DFT results

We ran r2SCAN+rVV10 on CsRbMg2Sb2 in P4mm and found that its hole mass (harmonic mean over directions) is 0.510 m_e. When Pt2Pd2Fe3Co3 intermetallic in No. 31 (2 + 2 superlattice) is calculated with HSE12, the density of states within about 0.4 eV of the Fermi level is 0.301 states/eV per atom, the spin polarisation near the Fermi level is -26.39 % and the largest spin moment on one atom is 3.544 μB. When SSeZn2 in No. 123 (3 + 3 superlattice) is calculated with r2SCAN, the volume is 18 Å³/atom. When Ni6SnSb (nickel tin antimonide) in No. 166 (2 + 2 superlattice) is calculated with PBEsol, the volume is 12 Å³/atom. We ran BEEF-vdW on NbIrCo2 intermetallic in No. 40 (remark: doubtful) and found that its volume is 13 Å³/atom. When LaYAu2O4 (lanthanum yttrium gold oxide) in No. 164 (1 + 1 superlattice) is calculated with MACE-MPA-0 (machine-learned potential), the bulk modulus is 105 GPa. When ScRh2NiB (scandium rhodium nickel boride) in No. 123 is calculated with r2SCAN, the lattice constant a is 4.103 Å, the lattice constant c is 3.864 Å, the density is 8.177 g/cm³, the mean distance to the nearest neighbour is 2.157 Å and the mean distance from B to its 6 nearest neighbours is 2.012 Å. When V2RuPt intermetallic in No. 47 (4 + 4 superlattice) is calculated with r2SCAN, the formation energy is -0.4 eV/atom. When AgCe2CuO2S2 in No. 115 (1 + 1 superlattice) is calculated with SCAN+rVV10, the net magnetic moment is 0.2 μB/atom. When cubic perovskite BaNbO3 is calculated with BEEF-vdW, the volume is 14 Å³/atom. Measurements on BaNbO3 (Pm-3m) find a volume of 13.18 Å³/atom (diffraction). When Ca4Pt4AlCd intermetallic in No. 59 (2 + 2 superlattice) is calculated with r2SCAN, the density is 8.192 g/cm³, the mean distance to the nearest neighbour is 2.784 Å, the lattice constant a is 4.235 Å, the lattice constant b is 8.824 Å, the lattice constant c is 11.72 Å and the mean distance from Al to its 4 nearest neighbours is 2.550 Å. We ran PBEsol on BaCoRhAs2 in I-4m2 and found that its volume is 20 Å³/atom. When W2IrRh in Pmma (1 + 1 superlattice) is calculated with AM05, the formation energy is -0.2 eV/atom. We ran TPSS on Al2BCZr6 in No. 225 (1 + 1 superlattice) (remark: doubtful: the average over energy may be far from the value at the Fermi level itself, and can even change the other way) and found that its density of states within about 0.4 eV of the Fermi level is 0.487 states/eV per atom. When CdP2Sb2Zn in No. 6 (1 + 1 superlattice) is calculated with MS0, the density of states within about 0.4 eV of the Fermi level is 0.315 states/eV per atom. We ran LDA on SnTe (tin telluride) in No. 194 and found that its density of states within about 0.4 eV of the Fermi level is 0.247 states/eV per atom. We ran HSE06+D3 on a sheet of Te2As2S (two layers, parallel, Te over As) and found that its lattice constant a is 3.865 Å, its mean distance to the nearest neighbour is 2.734 Å, its height between the outermost atoms is 16.15 Å and its spacing of the two layers' centres is 9.812 Å. We ran PBEsol on Hf2IrPdSi2 (hafnium iridium palladium silicide) in No. 26 (1 + 1 superlattice) and found that its formation energy is -1.1 eV/atom. When AlGaTe3 (aluminum gallium telluride) in No. 44 (1 + 1 superlattice) is calculated with vdW-DF2, the hole mass (harmonic mean over directions) is 0.331 m_e. When Ba2RuNbO6 in Fm-3m is calculated with SevenNet-l3i5 (machine-learned potential), the volume is 14 Å³/atom. When Co4Al3Si (cobalt aluminum silicide) in No. 123 is calculated with PBEsol, the density is 6.481 g/cm³, the mean distance to the nearest neighbour is 2.405 Å, the lattice constant a is 2.795 Å, the lattice constant c is 11.31 Å and the mean distance from Co to its 8 nearest neighbours is 2.431 Å. When BaNiPdGa intermetallic in No. 11 (2 + 2 superlattice) is calculated with optPBE-vdW (remark: doubtful: it includes the strain energy of another functional's geometry), the formation energy is -0.5 eV/atom. We ran PBEsol on LaZrCo2SiGe in P2/c (2 + 2 superlattice) and found that its density of states within about 0.4 eV of the Fermi level is 0.765 states/eV per atom. When AsBr2MoPW in No. 156 (2 + 2 superlattice) is calculated with r2SCAN+D3(BJ), the volume is 20 Å³/atom.